First-principles data

GGA-PBEsol run on BeAlB (F-43m) finished: thermal pressure coefficient at 300 K (PBEsol) = 3.68 MPa/K, absolute value of the mean linear thermal expansion coefficient at 300 K (PBEsol) = 8.9 ppm/K
r²SCAN run on TcMn2B4 (Immm) finished: E_f = -0.3 eV/atom
r2SCAN, of the electrons alone, at long wavelengths run on Al2BP3O12 (P1) finished: refractive index = 1.502, optical anisotropy Δn = 0.008
HSE run on ZrF4 (P21/c) finished: calculated minimum direct band gap = 7.88 eV
r²SCAN run on Rb3TlF6 (R-3) finished: mean atomic volume = 21 A^3/atom; vs measured: Rb3TlF6 (I4/mmm): volume 20.11 Å³/atom (diffraction)
r2SCAN+rVV10, from the optical spectrum run on Na4In2H (Cmmm) finished: Drude plasma frequency = 3.18 eV
r2SCAN+rVV10, from the Fermi surface run on TlYO (P4/nmm) finished: mean intraband plasma frequency = 4.86 eV
PET-OMAD, anharmonic (SCPH) (on a structure that the potential relaxed and DFT didn't) run on Pb2SnGeTe4 (R-3m), temperature: 300 finished: MLIP-based SCPH lowest static phonon frequency of the superlattice at 300 K = 23 cm^-1, SCPH static frequency of the lowest cell-doubling phonon at 300 K with an MLIP = 23 cm^-1, SCPH anharmonicity score at 300 K computed with a machine-learned interatomic potential = 0.35, vibrational free energy at 300 K from SCPH with a machine-learned potential = -82.5 meV per atom, dynamical stabilization temperature (SCPH, machine-learned potential) = 0.0 K
r2SCAN+rVV10 run on rock salt TlCl (Fm-3m) finished: calculated density = 6.18 g cm⁻³, ΔE vs. competing phases = 38 meV per atom, atomization energy per atom = 3.01 eV/atom; vs measured: density 6.37 g/cm³ (NaCl structure); TlCl (Pm-3m): cohesive energy 508 kJ/mol (heats of formation)
r2SCAN+rVV10 run on KH4Cl5 (I-42m) finished: calculated density = 1.58 g cm⁻³, ΔE vs. competing phases = 21 meV per atom, atomization energy per atom = 2.64 eV/atom
r2SCAN, from the Fermi surface run on MoMnRuRh (P4mm) finished: mean intraband plasma frequency = 5.16 eV
a switching path (energies and Berry phases in r2SCAN) run on Sr2NbSbO6 (R3) finished: ideal polarisation reversal field = 11.2 MV/cm
r2SCAN+rVV10 run on Zr5Sn3 (P6_3/mcm) finished: E_f = -0.7 eV/atom; vs measured: formation enthalpy -569.6 kJ/mol (direct synthesis calorimetry)
r²SCAN run on NdNbO4 (P2_1/c) finished: static εr = 29; vs measured: NdNbO4 (C2/c): static permittivity 19.6 (ceramic, microwave frequency)
r2SCAN, of the electrons alone, at long wavelengths run on KNaO (P4/nmm) finished: refractive index = 1.705, optical anisotropy Δn = 0.029
r²SCAN run on NbAuB (Cmcm) finished: mean atomic volume = 13 A^3/atom